r²SCAN run on Hf₂TaB₆ [P6₃/mmc, #194] finished: formation energy = -0.95 eV per atom
r²SCAN+U run on PdCrO2 [R-3m] finished: volume = 11.2 Å³ per atom
r²SCAN+rVV10 run on USbTe [P4/nmm, #129] finished: calculated band gap = 0.00 eV; vs experiment: band gap = 0 eV (a metal, no gap)
r²SCAN run on CsCu4Se3 [P4/mmm] finished: volume = 21.1 Å³ per atom
HSE run on CsSbF₆ [P6₃/mmc, #194] finished: calculated band gap = 8.14 eV
an optimally tuned hybrid (PBE-based, with a spin-orbit correction) run on TlSrF₃ [P4/nmm, #129] finished: calculated excess of the least direct gap over the band gap, by the optimally tuned hybrid = 0.33 eV
r²SCAN run on NaMnFeAs₂ [P4₂/mmc, #131] finished: volume = 20.4 Å³ per atom
HSE run on RuAsPo [P21/c] finished: calculated band gap = 1.08 eV
r²SCAN+U run on PdCrF₆ [P1̄, #2] finished: volume = 12.0 Å³ per atom
r²SCAN run on PaN₂ [P1, #1] finished: magnetic moment = 0.00 μB per atom
r²SCAN+rVV10 run on Mg5Se4I2 [P-3m1] finished: formation energy = -1.38 eV per atom
r²SCAN run on TiO₂ [Pbcn, #60] finished: volume = 10.3 Å³ per atom; vs experiment: TiO2 (P42/mnm): volume = 10.39 Å³/atom (300 K, diffraction)